Calculated properties

Task: estimate the AM05 result for Al4ZnCu (space group I422, #97) (remark: without LO-TO splitting).
Answer: highest phonon wavenumber at q = 0 (without LO–TO splitting) 341 1/cm

Task: estimate the MACE-MPA-0 (machine-learned potential) result for InCu2AlO4 (space group P-3m1, #164).
Answer: formation energy from the elements -1.6 eV per atom

Q: What does AM05 give for Cd on the In site (site 2 of 3) in In3ScO6 (space group R3, #146) (16.7% Cd-doped)?
A: The total magnetic moment per cell is 1 μB and the highest spin moment of any atom is 0.158 μB.

Task: estimate the DFT-PBE result for PdTe2(0 0 1) surface (space group Pa-3, #205) (t_film = 6.6 Å).
Answer: CBM depth below vacuum 4.6 eV

Q: What does DFT-r2SCAN give for Zn2MgTe3(11-20) surface (space group P3m1, #156) (t_film = 6.5 Å)?
A: The theoretical band-gap energy is 2.2 eV.

Experiment gives ZrLi2O3 (C2/c) a smallest direct gap of 5.5 eV (powder, UV-vis diffuse reflectance).
Task: estimate the HSEsol result for m-ZrLi2O3.
Answer: theoretical band-gap energy 5.5 eV

Q: What does DFT-PBEsol give for Ti2Nb2Co3Ru (space group Fmmm)?
A: The theoretical band-gap energy is 0.0 eV.

Q: What does PW91 give for CuHf (space group Pm-3m, #221)?
A: The volume per atom is 17 Å³/atom.